## NiAl3 [C2/m], (010) surface, 4.2 Å film
LDA results
workfunction: 4.5 eV

## TaW2 [Fmmm, orthorhombic], (001) surface plane, 20.3 Å film
WC results
workfunction: 4.6 eV

## BiSbTe3, neutral Sb vacancy in a sheet, 20-atom cell
PBE+rVV10L results
remark: doubtful: the cell, or its vacuum, may be too small for this result
workfunction: 5.1 eV

## PtPdGeSi [P21/m, monoclinic], (010) surface plane, 7.2 Å film
PBEsol results
workfunction: 4.6 eV

## SrZn2Ag [P4/mmm, tetragonal], (110) surface plane, 7.3 Å film
r²SCAN results
workfunction: 3.0 eV

## HfSeTe, sheet
LDA results
remark: doubtful
workfunction: 5.1 eV

## CuAuSn [I4/mmm, tetragonal], (001) surface plane, 13.0 Å film
LDA results
workfunction: 4.8 eV

## ordered PtGe0.5Si0.5 [P21/m, monoclinic], (010) surface plane, 5.5 Å film
PBE results
workfunction: 4.7 eV

## dicalcium nitride [R-3m, rhombohedral], (11-20) surface plane, 5.3 Å film
r2SCAN+rVV10 results
workfunction: 2.4 eV
observed: Ca2N (R-3m): work function = 3.5 eV (photoemission)

## SrLaI4, slab cut parallel to the (001) plane, about 9 Å thick, with Se for the outermost I
revPBE+D3(BJ) results
workfunction: 3.4 eV

## ordered Nb0.5Ta0.5 [Cmmm, orthorhombic], (100) surface plane, 6.5 Å film
PBE results
workfunction: 3.7 eV

## Ca3Au [Pnma, orthorhombic], (100) surface plane, 11.7 Å film
PBEsol results
workfunction: 2.9 eV